Compound	Symmetry	expt.	Theory	Volume [Å³ per atom]
NiFeIO<sub>6</sub>	P4<sub>2</sub>nm, no. 102	-	r²SCAN+U	10.7
Ba<sub>2</sub>S<sub>3</sub>	I4<sub>1</sub>md, no. 109	-	r²SCAN+rVV10	28.5
NiMn<sub>2</sub>VO<sub>6</sub>	P1, no. 1	-	r²SCAN+U+rVV10	9.9
K2Li2TiS4	I-42m	-	r²SCAN+rVV10	28.5
LiSb<sub>3</sub>O<sub>4</sub>Br<sub>2</sub>	Amm2, no. 38	-	r2SCAN	17.6
orthorhombic SrCuO<sub>2</sub>	-	-	r²SCAN+rVV10	14.1
Lu<sub>6</sub>FeBi<sub>2</sub>	P-62m, no. 189	-	r2SCAN	26.0
LaYbAlO<sub>4</sub>	I4mm, no. 107	-	r2SCAN	12.1
CsLi<sub>2</sub>SbS<sub>4</sub>	I-42m, no. 121	-	r²SCAN+rVV10	26.3
KMg<sub>2</sub>Zn<sub>2</sub>P<sub>3</sub>	R-3m, no. 166	-	r²SCAN+rVV10	21.2
HfOsB	P-62m, no. 189	-	r2SCAN	13.1
Co<sub>4</sub>NiRh	P2<sub>1</sub>/m, no. 11	-	r2SCAN	11.3
CuNi(BO<sub>3</sub>)F	Pna2<sub>1</sub>, no. 33	-	r²SCAN+U	9.5
KNiCl<sub>3</sub> (potassium trichloronickelate(II))	P6<sub>3</sub>cm, no. 185	volume = 23.80 Å³/atom (diffraction)	r²SCAN+U+rVV10	23.3
Tl<sub>4</sub>Cu<sub>3</sub>F<sub>12</sub>	Immm, no. 71	-	r2SCAN	15.5
PbSnO<sub>3</sub> (lead metastannate)	P6<sub>3</sub>22, no. 182	PbSnO3 (Fd-3m): volume = 15.39 Å³/atom (diffraction)	r2SCAN	17.4